Computed values

With PBEsol, we obtain for Co2Zr (space group Fd-3m) an average surface energy γ_avg of the Wulff particle of 2.659 J/m2, a particle flatness (Wulff model) of 1, an elongation ratio of the Wulff shape of 1, a sphericity (Wulff construction) of 0.99 and a formation energy of a 5 nm nanoparticle of -0.102 eV atom⁻¹.

With r²SCAN, we obtain for Cr2GaC (chromium gallium carbide) (space group P63/mmc) a shear modulus G of 95 GPa and a Young modulus of 234 GPa.

Calculations on InOsO4 (space group P2/c) with r²SCAN yield a mass per unit volume of 8.65 g/cc and an E_coh per atom of 5.03 eV atom⁻¹.

Calculations on 2H-niobium disulfide with r2SCAN+rVV10 yield a layer exfoliation energy of 22.9 meV Å⁻².

With r2SCAN+rVV10, we obtain for a (010)-oriented surface of AlCsSe2 (space group C2/c) a surface energy per unit area of 0.2 J/m2.

With r²SCAN, we obtain for MgTl2Te2 (space group Ibam) a cell volume per atom of 36 Å³/atom.

With r2SCAN, harmonic, we obtain for TaTi3N4 (space group Pm-3m) a softest optical mode frequency at the Γ point (r2SCAN, negative for an unstable mode) of 168 cm^-1, a r2SCAN frequency of the highest-lying Γ phonon before the LO-TO correction of 568 cm^-1, an ω_min at cell-doubling q-points (r2SCAN, negative if imaginary) of 118 cm^-1, a r2SCAN most negative phonon frequency (0 if no imaginary modes) of 0 cm^-1, an upper limit of the r2SCAN phonon spectrum of 651 cm^-1 and a mode-averaged phonon frequency ω_avg from the r2SCAN meta-GGA of 362 cm^-1.

With a calculation of the electrons' pair interaction (RPA screening on LDA's bands, with Morel-Anderson retardation), we obtain for AlTi2V2N3 (space group P63/mmc) a renormalized Coulomb parameter μ* at a phonon frequency of 25 meV of 0.13.

Calculations on a (010)-oriented surface of Cu4SrSi (space group Cmmm) with r²SCAN (remark: on the SrSi side of (010), N next to Sr, H to Si and Sr) yield a DFT-r2SCAN reaction barrier for NH3 dissociation from the adsorbed molecular precursor of 0.87 eV, an energy barrier for dissociating gaseous NH3 on the surface (r²SCAN) of 0.19 eV and a transition-state energy E_TS for dissociative adsorption of NH3 (r²SCAN) of 0.185 eV.

Calculations on a (110)-oriented surface of Sn4Li15 (space group I-43d) with r²SCAN (remark: on the second side of (110), with the saddle 0.94 eV below the gas) yield an energy barrier for dissociating gaseous H2O on the surface (r²SCAN) of 0.00 eV.

Calculations on Ga2Ba4NaB8O18Br3 (space group P42nm) with r²SCAN yield a magnetization M of 0.0 μB per atom.

Calculations on Ba4HfO6 (space group R-3c) with HSE06 yield a calculated VBM–CBM gap of 4.5 eV.

Calculations on MgZrN2 (space group I41/amd) with r2SCAN, quasi-harmonic to first order yield a mean linear thermal expansion coefficient at room temperature from r2SCAN of 9.6 ×10⁻⁶ K⁻¹, a mean linear CTE (300–1000 K, r2SCAN) of 11.0 ×10⁻⁶ K⁻¹, an average Grüneisen parameter at room temperature (r2SCAN) of 1.96 and a r2SCAN thermal pressure coefficient at room temperature of 5.42 MPa/K.

With the study of doping limits (r2SCAN, against HSE06's band edges), we obtain for CuBaSeF (space group P4/nmm) a depth of the n-type pinning level below the bottom of the conduction band of 1.82 eV.

With r2SCANh, we obtain for Ga7Cd16BiAg8S32 (space group Cm) a cell volume per atom of 24 Å³/atom.

Calculations on a (110)-oriented surface of Cu3SiO4 (space group Cccm) (same orientation, cut at a different position) with r2SCAN+U+rVV10 (remark: may be polar) yield a surface energy per unit area of 1.4 J/m2.

Calculations on SnTa3 (space group Fm-3m) with r²SCAN yield a cell volume per atom of 19 Å³/atom. In the lab, SnTa3 (Pm-3n) shows a volume of 18.36 Å³/atom (diffraction).

With r²SCAN, we obtain for BeGd2SrO5 (space group Pna21) (remark: the magnetic order is undecided) a magnetization M of 0.0 μB per atom.

With r2SCAN+rVV10, we obtain for ReB26N27 (space group Cm) a B_0 of 141 GPa.

With r2SCAN+rVV10, we obtain for Ag2CuY6 (space group P-62m) a cell volume per atom of 26 Å³/atom.

With r²SCAN, we obtain for a (110)-oriented surface of PbMoTi2 (space group Fm-3m) a workfunction of 4.3 eV.

Calculations on Ta2Te (space group P4/nmm) with r2SCAN+D4 yield a shear modulus G of 26 GPa and a Young modulus of 68 GPa.

With r²SCAN, we obtain for the (001) surface of AlTaO4 (space group Pbcn) a surface energy per unit area of 1.3 J/m2.

With r²SCAN, we obtain for Pt4Fe5 (space group I4/mmm) a formation energy of -0.3 eV atom⁻¹.